Computed values

Co$_5$Pt$_3$Pd$_2$ in P4/mmm, Co-site Au (Au$_{Co}$) (next to 4 Co, 4 Pd and 4 Pt), 10% Au by r2SCAN (remark: doubtful: the cells may be in different spin or electronic states, so their differences needn't come from the stated change) => lattice constant a 2.703 Å, lattice constant c 18.68 Å
monoclinic ZrO2 in P21/c by HSE06 => lattice constant a 5.150 Å, lattice constant b 5.198 Å, lattice constant c 5.322 Å, β of the conventional cell 99.56 °; vs experiment: a = 5.151, b = 5.212, c = 5.317 Å (high-resolution neutron powder diffraction, on the paper's own axes)
tetragonal Pt$_3$Al in P4/mbm, Al-site Ru (Ru$_{Al}$), 1 in 8 by PBEsol => lattice constant a 5.486 Å, lattice constant c 7.757 Å, mean distance from the doped site to its 10 nearest neighbours 2.738 Å, change in volume per atom 0.213 %
Sc$_3$RhIn$_3$Sn$_2$ in P$\bar{6}$2m by r2SCAN => lattice constant a 7.359 Å, lattice constant c 4.204 Å, density 6.903 g/cm³, mean distance to the nearest neighbour 2.803 Å, shortest distance between two atoms 2.744 Å
Na$_2$LaSbTe$_4$ in P2/m by r2SCAN => lattice constant a 7.883 Å, lattice constant b 4.526 Å, lattice constant c 7.917 Å
Ti$_4$In$_2$C in I4$_1$/amd, Ti-site Zr (Zr$_{Ti}$) (13-fold site), 1 in 16 by r2SCAN => lattice constant a 4.211 Å, lattice constant c 26.10 Å, mean distance from the doped site to its nearest neighbour 2.281 Å, change in volume per atom 1.445 %
ordered Hg$_{0.75}$Zn$_{0.25}$Te in R3m, Zn-site In (In$_{Zn}$), 1 in 4 by r2SCAN => lattice constant a 4.606 Å, lattice constant c 45.10 Å, mean distance from the doped site to its 4 nearest neighbours 2.894 Å, change in volume per atom 2.340 %
orthorhombic VIr by r2SCAN => lattice constant a 5.744 Å, lattice constant b 6.726 Å, lattice constant c 2.810 Å, density 14.88 g/cm³, mean distance to the nearest neighbour 2.485 Å, mean distance from V to its 11 nearest neighbours 2.645 Å; vs experiment: a = 5.791, b = 6.756, c = 2.796 Å (diffraction, on the paper's own axes)
trigonal Na3InCl6 in P-31c, S substituting for Cl, 1 in 24 by HSE06 => lattice constant a 6.960 Å, lattice constant c 12.59 Å, mean distance from the doped site to its 4 nearest neighbours 2.867 Å, change in volume per atom 0.562 %
In$_7$As$_2$Sb$_5$ in P1, In-site Ga (Ga$_{In}$) (site 1 of 7), 1 in 14 by r2SCAN => lattice constant a 4.524 Å, lattice constant b 10.12 Å, lattice constant c 11.09 Å, mean distance from the doped site to its 4 nearest neighbours 2.671 Å, change in volume per atom -1.369 %
SrPd$_3$Ag$_2$ in P6/mmm by r2SCAN => lattice constant a 5.525 Å, lattice constant c 4.465 Å, density 8.759 g/cm³, mean distance to the nearest neighbour 2.818 Å, mean distance from Ag to its 6 nearest neighbours 2.744 Å
Rb2AgAuH6 in I4/mmm by HSE06 => lattice constant a 6.089 Å, lattice constant c 9.232 Å, density 4.675 g/cm³, mean distance to the nearest neighbour 1.954 Å, shortest distance between two atoms 1.640 Å
Pd3Ag2S in P4132 by r2SCAN => lattice constant a 7.287 Å; vs experiment: a = 7.247 Å (coldwellite, cubic)
delafossite ScCuO2 in R-3m, Pt substituting for Cu, 1 in 7 by r2SCAN => lattice constant a 3.202 Å, lattice constant c 17.20 Å, mean distance from the doped site to its 2 nearest neighbours 2.004 Å, change in volume per atom 0.160 %
1T-NbSe$_2$ by r²SCAN+D3(BJ) => lattice constant a 3.483 Å, lattice constant c 6.248 Å; vs experiment: a = 3.53, c = 6.29 Å (1T)
MoAl4 in Cm, Bi substituting for Al (site 1 of 7), with 8.33% bismuth by r2SCAN => lattice constant a 5.339 Å, lattice constant b 17.95 Å, lattice constant c 5.269 Å, mean distance from the doped site to its 13 nearest neighbours 3.013 Å, change in volume per atom 4.446 %
hexagonal NbB$_2$, B-site Te (Te$_{B}$), 1 in 16 by r2SCAN => lattice constant a 3.184 Å, lattice constant c 3.511 Å, mean distance from the doped site to its 3 nearest neighbours 2.180 Å, change in volume per atom 11.38 %
Sr$_2$Pt$_3$ZnGe$_4$ in P$\bar{4}$m2, Pt-site Co (Co$_{Pt}$) (4-fold site), 6.67% Co by r2SCAN => lattice constant a 4.396 Å, lattice constant c 10.16 Å, mean distance from the doped site to its 4 nearest neighbours 2.410 Å, change in volume per atom -0.603 %
TaNi$_5$ in P2/m by r2SCAN => lattice constant a 3.599 Å, lattice constant b 3.617 Å, lattice constant c 5.593 Å, density 11.43 g/cm³, mean distance to the nearest neighbour 2.492 Å, mean distance from Ta to its 12 nearest neighbours 2.545 Å
MgPb$_2$Sn$_2$Se$_5$ in Imm2 by r2SCAN => lattice constant a 4.196 Å, lattice constant b 6.042 Å, lattice constant c 21.31 Å
W2Si14GeC15 in Cm by r2SCAN => lattice constant a 11.05 Å, lattice constant b 6.243 Å, lattice constant c 11.74 Å
orthorhombic CaVO$_3$ in Pnma, O-site Cl (Cl$_{O}$) (5-fold site), 4.17% Cl by r2SCAN => lattice constant a 5.491 Å, lattice constant b 7.506 Å, lattice constant c 5.385 Å, mean distance from the doped site to its 2 nearest neighbours 2.292 Å, change in volume per atom 4.947 %
SrNi2F6 in P-31m, Cu substituting for Ni, 1 in 6 by r2SCAN => lattice constant a 5.253 Å, lattice constant c 5.241 Å, mean distance from the doped site to its 6 nearest neighbours 2.030 Å, change in volume per atom 0.305 %
CrIr$_8$ in I4/mmm by r2SCAN => lattice constant a 8.104 Å, lattice constant c 3.810 Å
Ti$_3$Fe in Cmcm by r2SCAN => lattice constant a 2.951 Å, lattice constant b 10.08 Å, lattice constant c 8.284 Å
CuGaTe2 in P3m1 by r2SCAN => lattice constant a 4.266 Å, lattice constant c 7.000 Å
Hf$_2$CoAl$_8$ in Cmmm, Al-site Pb (Pb$_{Al}$) (site 1 of 3), 1 in 24 by r2SCAN => lattice constant a 5.794 Å, lattice constant b 5.806 Å, lattice constant c 10.77 Å, mean distance from the doped site to its 12 nearest neighbours 2.971 Å, change in volume per atom 2.183 %
tetragonal Cu$_2$CdGeSe$_4$ by PBEsol => lattice constant a 5.731 Å, lattice constant c 11.02 Å; vs experiment: a = 5.748, c = 11.053 Å (α, stannite type)
GeBi$_2$Te$_4$ in R$\bar{3}$m, Ge-site Mo (Mo$_{Ge}$), 1 in 4 by r²SCAN+rVV10 => lattice constant a 4.329 Å, lattice constant c 41.78 Å, mean distance from the doped site to its 6 nearest neighbours 2.878 Å, change in volume per atom -0.719 %
Cd6ZnS7 in F222 by r2SCAN => lattice constant a 5.787 Å, lattice constant b 5.788 Å, lattice constant c 40.92 Å
Zr$_2$Ag in I4/mmm by r2SCAN => lattice constant a 3.267 Å, lattice constant c 11.98 Å; vs experiment: a = 3.246, c = 12.004 Å (MoSi2 type)
AlVO$_4$ in F$\bar{4}$3m, Al-site Ge (Ge$_{Al}$), 12.5% Ge by r2SCAN => lattice constant a 7.964 Å, mean distance from the doped site to its 4 nearest neighbours 1.725 Å, change in volume per atom 0.528 %